Task: estimate the r2SCAN-L result for ordered Ba0.5Ca0.5 in Fd-3m, #227.
Answer: cell volume per atom 51 Å³ per atom

Q: What does DFT (LDA) give for LaTe2 in C2/m, #12?
A: The cell volume per atom is 35 Å³ per atom.
Measurements on LaTe2 (P4/nmm) find a volume of 31.74 Å³/atom (diffraction).

Task: estimate the DFT-PBEsol result for Ca2Al3InO8 in Pm, #6.
Answer: cell volume per atom 11 Å³ per atom

Q: What does HSEsol give for GeCu3 in P6_3/mmc, #194?
A: The cell volume per atom is 12 Å³ per atom.

Task: estimate the optB88-vdW result for 4Hb-TaS2 in P63/mmc (-1% biaxial strain in the (0001) plane).
Answer: cell volume per atom 19 Å³ per atom
In experiments on unstrained TaS2 (Fmm2), the volume is 35.06 Å³/atom (diffraction).

Q: What does MS1 give for ordered Sn0.3Si0.7 in I-4m2, #119 (ε_biax = -1.5% in the (001) plane)?
A: The cell volume per atom is 24 Å³ per atom.

Q: What does optB88-vdW give for SrSnSSe in Pmm2, #25?
A: The cell volume per atom is 29 Å³ per atom.

Task: estimate the PET-OMAD-S (machine-learned potential) result for PdSb2 in Pnnm (+1.2% uniaxial strain along [010]).
Answer: cell volume per atom 23 Å³ per atom
In experiments on unstrained PdSb2 (Pa-3), the volume is 22.45 Å³/atom (diffraction).

Q: What does optB88-vdW give for Sr4Po3S in Pm-3m, #221?
A: The cell volume per atom is 37 Å³ per atom.

Q: What does DFT-r2SCAN give for BaSrLaRuO6 in R3 (remark: not the ground state)?
A: The cell volume per atom is 15 Å³ per atom.

Task: estimate the CHGNet 0.3.0 (machine-learned potential) result for tetragonal PtS (-1.5% axial strain in the [100] direction).
Answer: cell volume per atom 19 Å³ per atom
In experiments on unstrained PtS (P42/mmc), the volume is 18.36 Å³/atom (diffraction).

Task: estimate the r2SCAN+rVV10 result for GaNbO4 in C2/m, #12.
Answer: cell volume per atom 12 Å³ per atom
In the lab, GaNbO4 (C2) shows a volume of 12.59 Å³/atom (diffraction).